ScHfN (space group P$\bar{6}$m2, hexagonal) by r2SCAN meta-GGA -> K$_0$ 136 GPa
YMoN$_3$ (space group C2/c, monoclinic) by HSE06 hybrid DFT -> enthalpy of formation -0.94 eV per atom
Bi$_3$SiS$_6$ (space group Cmc2$_1$, orthorhombic), (110) surface plane by r²SCAN+rVV10 -> E$_{vac}$ − E$_{VBM}$ 5.40 eV
ordered In$_{0.5}$Ga$_{0.5}$As$_{0.5}$P$_{0.5}$ (space group R3m, rhombohedral) by r2SCAN meta-GGA -> density 4.97 g/cm³, decomposition energy ΔE$_d$ (compound minus competing phases) 90 meV per atom, atomization energy per atom 3.24 eV per atom
ordered Cd$_{0.2}$Zn$_{0.8}$Te (space group P3m1, trigonal) by r²SCAN's bands fitted to HSE06's (with spin-orbit coupling) -> E$_g$ of the adopted band structure in HSE06 with spin-orbit interaction 1.56 eV
YB (space group R$\bar{3}$m, rhombohedral) by r²SCAN+rVV10, from the Fermi surface -> average plasma frequency 4.04 eV
TbFe6Sn6 (space group Cmcm) by r2SCAN meta-GGA -> atomic volume 17.5 Å³/atom [experiment: volume = 17.22 Å³/atom (diffraction)]
La$_4$Cu (space group I4/m, tetragonal) by GGA-PBEsol -> enthalpy of formation -0.03 eV per atom
ZrSeS (space group P3m1) by Boltzmann equation in r²SCAN+rVV10 -> wave-like tunneling fraction of the lattice thermal conductivity at 300 K from the Boltzmann transport equation with r2SCAN 0.79 %, maximum-to-minimum directional phonon thermal conductivity ratio at 300 K from vdW-corrected r²SCAN 4.03, lattice thermal conductivity along the least conductive direction at 300 K (BTE, r2SCAN) 3.13 W/m·K, average frequency-normalised phonon broadening at 300 K from r2SCAN including dispersion interactions 2.4 %, average lattice thermal conductivity at 300 K from the Boltzmann transport equation with r2SCAN 9.46 W/m·K
La$_3$AlC (space group Pm$\bar{3}$m, cubic) by r²SCAN+rVV10 -> atomic volume 28.1 Å³/atom
AgHg$_2$GaSe$_4$ (space group I$\bar{4}$2m, tetragonal) by HSE06 hybrid DFT -> atomic volume 27.2 Å³/atom
Y$_4$GeS$_3$ (space group Cmmm, orthorhombic) by r2SCAN meta-GGA -> G 58 GPa, elastic modulus (E) 142 GPa